Computed values

crystal & symmetry & system & method & remark & result & observed \\
\hline
ZrCo$_2$P$_2$ & I4/mmm, No. 139 & - & DFT-PBEsol & without LO-TO splitting & maximum zone-center phonon frequency (no LO-TO splitting) 486 cm⁻¹ & - \\
TaMoNiAl & F-43m, No. 216 & +1.5% uniaxial strain along [001] & DFT-r2SCAN & - & density 10.20 g cm⁻³; average nearest-neighbor distance 2.677 Å; shortest Mo–X distance (X in the first shell) 2.677 Å; maximum distance from Mo to its first-shell neighbors 2.677 Å; strain averaged over the two transverse directions -0.475 % & - \\
nevskite (BiSe) & - & +4.5% shear strain between [11-20] and [0001] & r²SCAN+D3(BJ) & - & elastic strain energy 3.881 meV per atom; shearing stress 0.911 GPa & - \\
Y$_4$Co$_2$Sn$_5$ & C2/m, No. 12 & +1% biaxial strain in the (010) plane & SOGGA11 & - & density of states within about 0.4 eV of the Fermi energy 0.673 states/eV per atom & - \\
cubic double perovskite Sr$_2$AlNbO$_6$ & - & +2.25% biaxial strain in the (111) plane, other dimensions held & PET-OMat-S (machine-learned potential) & - & elastic strain energy 14.75 meV per atom; average in-plane stress (tensile positive) 8.176 GPa & - \\
KRbLiHgF6 & P42/mmc & - & r²SCAN-L & doubtful: it includes the strain energy of another functional's geometry & formation enthalpy -2.27 eV per atom & - \\
cinnabar (HgS) & - & +4.5% shear strain between [1-100] and [11-20] & vdW-DF & - & m$_e$* 0.44 m₀ & unstrained HgS (sphalerite, F-43m): electron mass 0.045 m_e \\
scheelite-type LuVO$_4$ & - & +1% uniaxial strain along [110] & DFT-HSE06 & - & theoretical E$_g$ (direct) 4.088 eV; median optical excitation energy 8.348 eV & LuVO4 (I41/amd): optical gap 3.76 eV (at an unstated temperature, by optical absorption, on a single crystal) \\
YAG (Y$_3$Al$_5$O$_{12}$) & Ia-3d, No. 230 & - & DFT-r2SCAN & - & average volume per atom 10.8 Å3/atom & volume 10.82 Å³/atom (296 K, diffraction) \\
BiGaO$_3$ & R-3c, No. 167 & - & DFT-PBEsol & - & m$_e$* 0.42 m₀ & - \\
CsCl-type ReAl & - & - & DFT-r2SCAN & - & average volume per atom 14.1 Å3/atom & - \\
La2DyAg & I4/mmm & - & DFT-r2SCAN & - & average volume per atom 31.1 Å3/atom & - \\
CuBiO$_2$ & P6$_3$/mmc, No. 194 & - & DFT-r2SCAN & - & hole effective mass (harmonic mean over directions) 1.497 m₀; median optical excitation energy 5.158 eV & - \\
TiNiCo2 & P4/mmm & - & DFT-PBEsol & - & second-order elastic constant C$_{12}$ 173.5 GPa; second-order elastic constant C$_{13}$ 172.7 GPa; second-order elastic constant C$_{33}$ 289.1 GPa; second-order elastic constant C$_{44}$ 152.4 GPa; max. atomic spin moment m$_s$ 0.874 Bohr magnetons; ν$_H$ 0.287 & - \\
HfVNb$_2$N$_2$ & Amm2, No. 38 & - & optB86b-vdW & - & density of states within about 0.2 eV of the Fermi energy 0.738 states/eV per atom & - \\
Cu$_2$AlBSe$_4$ & I-4, No. 82 & - & PBEsol+D3 & - & theoretical E$_g$ (direct) 1.519 eV & - \\